Compound	Case	Theory	Calculated smallest direct gap [eV]	experiment
cubic BaF₂	(110)-oriented surface, film thickness 10.9 Å	HSE06 hybrid DFT	7.229	bulk BaF2 (Fm-3m): smallest direct gap = 11.0 eV (far-UV reflectance)